Calculated properties

Crystal & Space group & System & Functional & Remark & Result & expt. \\
\hline
MnAl2 & P4/mmm & 120° magnetic spiral & PBEsol & - & lattice parameter a 4.220 Å; c-axis lattice parameter 2.593 Å; mass per unit volume 3.916 g/cm³; average nearest-neighbor distance ⟨d_NN⟩ 2.476 Å & - \\
Cs4Au2AsSb & Amm2 & - & PET-OMat-S (machine-learned potential) & - & K_0 14 GPa & - \\
indium bismuthide (InBi) & P4/nmm & ε_biax = +2.4% in the (110) plane & PBEsol & doubtful: it relaxed to a cell whose proportions differ from the given one's by over 8% & cell volume per atom 30 A^3/atom & unstrained InBi (P4/nmm): volume 29.88 Å³/atom (diffraction) \\
HfZrCo4 & F-43m & - & MN15-L & - & D(E) averaged from about 0.2 eV below to about 0.2 eV above E_F 1.218 states/eV per atom & - \\
HfMn2Ni9 & I4/mmm & I4/mmm-ordered, unlike-pair fraction 56% & PBEsol & - & E_form -0.2 eV/atom & - \\
TiTaCr2C4 & R-3m & lattice fixed to that of ZrTaCr2C4 & PBEsol & doubtful & D(E) averaged from about 0.2 eV below to about 0.2 eV above E_F 0.645 states/eV per atom; maximum spin magnetic moment on a single atom 1.769 μB & - \\
Ba2FeNbO6 & Fm-3m & - & MACE-MPA-0 (machine-learned potential) & without LO-TO splitting & highest phonon wavenumber at q = 0 (without LO–TO splitting) 728 cm⁻¹ & - \\
NbZrN2 & P-6m2 & - & MACE-MPA-0 (machine-learned potential) & - & E_form -1.4 eV/atom & - \\
Ti2VPtN & P4/mmm & - & r2SCAN & - & E_form -1.2 eV/atom & - \\
NaAgO2 & Pmmm & - & MACE-MPA-0 (machine-learned potential) & - & min. optical phonon freq. at Γ (imag. as negative) 54.82 cm⁻¹ & - \\
NaFeH3 & P63/mmc & magnetic configuration: parallel & PBEsol & - & net magnetic moment μ 0.4 μB/atom & - \\
SnPtSSe3 & Pm & - & rVV10 & - & min. optical phonon freq. at Γ (imag. as negative) 82.59 cm⁻¹ & - \\